Simulation summary

In3GaAl2Sb6 (Cm), -2.4% uniaxial strain along [100]
functional: PBEsol
remark: doubtful: the gap is so narrow that the bands may be inverted
mean electron effective mass: 0.05 electron masses

LaLuO3 (P3m1, no. 156)
functional: revTPSS
volume: 14.4 Å³ per atom

Cu2Sc2S3Se (C2, no. 5)
functional: PET-OMat-S (machine-learned potential)
bulk modulus: 67 GPa

Sr2VSi2O8 (P4bm)
functional: r2SCAN
net magnetic moment: 0.08 μB per atom

Th2N2Se (I4/mmm, no. 139)
functional: PBEsol
hole mass (harmonic mean over directions): 0.394 m_e
shear modulus (Hill average): 28.32 GPa
Young's modulus (Hill average): 76.70 GPa
elastic constant C11: 208.0 GPa
elastic constant C12: 58.89 GPa

Na6FeO4 (P63mc, no. 186)
functional: PBE+U
lattice constant a: 7.996 Å
lattice constant c: 5.875 Å

W3MoO12 (P4/mmm, no. 123)
functional: PBEsol
remark: doubtful: the gap is so narrow that the bands may be inverted
hole mass (harmonic mean over directions): 1.742 m_e

PtSeTe (P3m1, no. 156)
functional: PBE+D3(BJ)
volume: 21.8 Å³ per atom

Ba2SnTiO6 (P4/mmm, no. 123), under uniaxial strain of -0.5% in the [100] direction
functional: PBE
volume: 14.1 Å³ per atom

Co2PtNi2 (R-3m, no. 166)
functional: EAM (force field)
volume: 11.8 Å³ per atom

Mn3Fe3GaBi (P-6m2), -3% uniaxial strain along [0001], other dimensions held
functional: PBE
net magnetic moment: 1.39 μB per atom

Sn5Si3 (P3m1, no. 156)
functional: r2SCAN
density of states within about 0.2 eV of the Fermi level: 0.108 states/eV per atom

KNaTa2S6 (P4/mmm), at 2 GPa
functional: PET-OMat-S (machine-learned potential)
volume: 22.3 Å³ per atom

Sb2S3 (R-3m, no. 166)
functional: PBE+D3(BJ)
elastic constant C33: 40.77 GPa
elastic constant C44: 23.73 GPa

AlN (Fm-3m, no. 225), -1% biaxial strain parallel to (111)
functional: PBEsol
lattice constant a: 4.020 Å
density: 4.191 g/cm³
mean distance to the nearest neighbour: 2.010 Å
shortest distance from Al to its first shell of neighbours: 2.010 Å
longest distance from Al to its first shell of neighbours: 2.010 Å
strain normal to the (111) plane: 0.167 %
experiment: unstrained AlN (2H, P63mc): density = 3.26 g/cm³; unstrained AlN (Fm-3m): a = 4.045 Å (powder)

TaNbN2 (P-6, no. 174)
functional: LAK
theoretical band gap: 0.00 eV

Si2GeO6 (C222), +2% biaxial strain in the (001) plane
functional: PET-OMAD-S (machine-learned potential)
energy relative to the unstrained cell: 4.115 meV/atom
mean in-plane stress, positive in tension: 2.237 GPa

Cs2ClBr (Fm-3m, no. 225)
functional: WC
mean electron effective mass: 0.32 electron masses

Sc2TeSe (P3m1, no. 156), (0001)-plane biaxial strain: +1.6%, cell clamped out of plane
functional: PBE+D3(BJ)
theoretical band gap: 0.00 eV

PtCd3Se3Te (P4/mmm, no. 123), lattice parameters set to PtGe3Se3Te values
functional: PBEsol
remark: doubtful
density of states within about 0.2 eV of the Fermi level: 0.275 states/eV per atom

Sb2As2Se3Te3 (Pm, no. 6), under uniaxial strain of -2.4% in the [100] direction
functional: PBE+D3(BJ)
longest distance from Te to its first shell of neighbours: 3.216 Å
mean transverse strain: 1.188 %

Hf5GaSn3 (P63/mcm, no. 193)
functional: PBEsol
formation energy: -0.56 eV per atom

cubic CaTiO3 (Pm-3m, no. 221), initial space group: Pm-3m
functional: r2SCAN
formation energy: -3.43 eV per atom
experiment: CaTiO3 (Pnma): formation enthalpy = -1660.6 kJ/mol (298 K)

Mn2CoNi (Pmmm, no. 47), under 8 GPa pressure
functional: r2SCAN
net magnetic moment: 0.32 μB per atom